Simulation summary

LaNdTe3 in No. 62
functional: r2SCAN+rVV10
remark: 4f levels left out
computed band gap: 0.38 eV

YCrO4F in No. 14
functional: r2SCAN
computed band gap: 2.80 eV

Al8As7N in F-43m
functional: r2SCANh
computed band gap: 0.53 eV

La3InTe2 in No. 71
functional: HSE06
computed band gap: 0.00 eV

BaCuScS3 in Cmcm
functional: HSE06
computed band gap: 1.81 eV
observed: band gap 2.06 eV (powder, diffuse reflection spectroscopy)

melilite-type Ca2ZnSi2O7
functional: HSE06
computed band gap: 5.92 eV

Ga2(SO4)(TeO3)(OH)2 in No. 11
functional: DD-RSH-CAM with spin-orbit coupling
computed band gap: 7.81 eV

CsYCdSe3 in No. 63
functional: HSE06+D3
computed band gap: 3.08 eV
observed: optical gap 2.54 eV (for light along the 11.1 Å axis, at an unstated temperature, by optical absorption, on a single crystal)

Ga2GeTe in No. 122
functional: HSE06
computed band gap: 1.14 eV

Zn5In2Te8 in No. 119
functional: HSE06
computed band gap: 1.48 eV

Li2MnSi4O10 in No. 2
functional: HSE06
computed band gap: 4.48 eV

MgSnF6 in No. 225
functional: r2SCAN0
computed band gap: 9.21 eV

Ca2Ti3O8 in No. 12
functional: HSEsol
computed band gap: 4.47 eV

AgPS in No. 62
functional: HSE06
computed band gap: 0.87 eV

Ga16Ge8TeS7 in I-4
functional: r2SCANh
computed band gap: 1.47 eV

Ca3MgPt8 in R-3m
functional: r2SCAN
computed band gap: 0.00 eV